At the r²SCAN level, Nb6Si2O11 (P-3m1) shows a bulk modulus of 224 GPa. At the r²SCAN level, Sc2NH2F5 (C2) shows a bulk modulus of 26 GPa. According to r²SCAN, ZnCuBa3Li3Ge2SiS12 (P1) has a bulk modulus of 43 GPa. According to r2SCAN+rVV10, SnYLaBaOS (P4/nmm) has a bulk modulus of 65 GPa. According to r²SCAN, ordered Ge0.5Si0.5S2 (I-4) has a bulk modulus of 27 GPa. According to r2SCAN+rVV10, Ge2TeSe (R3m) has a bulk modulus of 31 GPa. In experiments on Ge2TeSe (alloy, R3m), the bulk modulus is 43 GPa (synchrotron powder XRD in a diamond anvil cell). According to r²SCAN, Bi2Al2ZnZr11Ba2 (I4/mmm) has a bulk modulus of 33 GPa. At the r²SCAN level, Pd5Se2 (C2/c) shows a bulk modulus of 128 GPa. According to r²SCAN, Ti2Th2La2RbCsO12 (P1) has a bulk modulus of 129 GPa. At the r²SCAN level, NdPrF6 (P321) shows a bulk modulus of 122 GPa. At the r2SCAN+rVV10 level, Sn3S2O24Se4 (P-1) shows a bulk modulus of 38 GPa. At the r2SCAN+D4 level, 2H-MoTe2 shows a bulk modulus of 37 GPa. Experimentally, it has a bulk modulus of 39.41 GPa (powder, synchrotron X-ray diffraction in a diamond anvil cell). At the r²SCAN level, HfRu2Si (Fm-3m) shows a bulk modulus of 247 GPa. According to r²SCAN, GaCo2Ge2 (P-3m1) has a bulk modulus of 156 GPa. According to r2SCAN+rVV10, HgOHF (P2_12_12_1) has a bulk modulus of 48 GPa. At the r2SCAN+rVV10 level, Ca3PbSe3S (Pm-3m) shows a bulk modulus of 55 GPa. According to r²SCAN, CrCoB8 (P2/m) has a bulk modulus of 263 GPa. According to r²SCAN, Y2Te3 (R-3m) has a bulk modulus of 19 GPa. According to r2SCAN+rVV10, ZnSe (P3) has a bulk modulus of 59 GPa. In the lab, ZnSe (zincblende, F-43m) shows a bulk modulus of 62 GPa (ultrasonic). At the r2SCAN+rVV10 level, AuSn3Se2 (I4/mmm) shows a bulk modulus of 64 GPa. According to r2SCAN+rVV10, Nb6I13F (C2221) has a bulk modulus of 16 GPa. At the r²SCAN level, Sc6Ni12IrPt3Si7 (R3m) shows a bulk modulus of 183 GPa. According to GGA-PBEsol, Au2Ir3OsZrSc4K (P4mm) has a bulk modulus of 110 GPa. At the r2SCAN+rVV10 level, Ga2Cu2Te3S (C2) shows a bulk modulus of 64 GPa. At the r²SCAN level, ScHf3Ti5 (P-62m) shows a bulk modulus of 100 GPa. According to r²SCAN, Tl2Zr3C2 (P-3m1) has a bulk modulus of 117 GPa. At the r2SCAN+rVV10 level, SnK2RbBS5 (Cm) shows a bulk modulus of 17 GPa. At the r²SCAN level, Ti3Si5Sb (Pmmn) shows a bulk modulus of 130 GPa. According to GGA-PBEsol, SrAl3Si (P4/nmm) has a bulk modulus of 59 GPa. At the r²SCAN level, Pb2Sr6O (Fm-3m) shows a bulk modulus of 32 GPa. At the r²SCAN level, Sc2Ge2O7 (P4_12_12) shows a bulk modulus of 166 GPa. At the r2SCAN+rVV10 level, TaCu3Te4 (Fmm2) shows a bulk modulus of 41 GPa.